DFT results

Task: estimate the LDA result for tetragonal Cr2LaKO6 (space group P4/mmm) (at p = 8 GPa).
Answer: magnetization M 0.4 Bohr magnetons per atom

Q: What does PBE give for hexagonal iron palladium (FePd) (space group P63/mmc) (under biaxial strain of -2% in the (0001) plane)?
A: The magnetization M is 1.6 Bohr magnetons per atom.
Measurements on unstrained Fe0.5Pd0.5 (alloy, Fm-3m) find a saturation moment per atom of 1.604 μB.

Q: What does r²SCAN give for monoclinic Mn2Rb4Cs2O5 (space group C2/m)?
A: The magnetization M is 0.0 Bohr magnetons per atom.

Task: estimate the WC result for tetragonal AlCo2La2As (space group P4mm).
Answer: magnetization M 0.2 Bohr magnetons per atom

Task: estimate the PBE result for tetragonal ferrous oxide (FeO) (space group P42/mmc) (remark: not the ground state; doubtful).
Answer: magnetization M 1.1 Bohr magnetons per atom

Task: estimate the PBE result for inverse perovskite InSm3N.
Answer: magnetization M 3.4 Bohr magnetons per atom

Q: What does PBE give for monoclinic ordered CoGe0.25Si0.75 (space group Pm) (at p = 16 GPa)?
A: The magnetization M is 0.1 Bohr magnetons per atom.

Task: estimate the PBEsol result for BaMn2As2 (space group I4/mmm) (+2% biaxial strain in the (110) plane).
Answer: magnetization M 0.0 Bohr magnetons per atom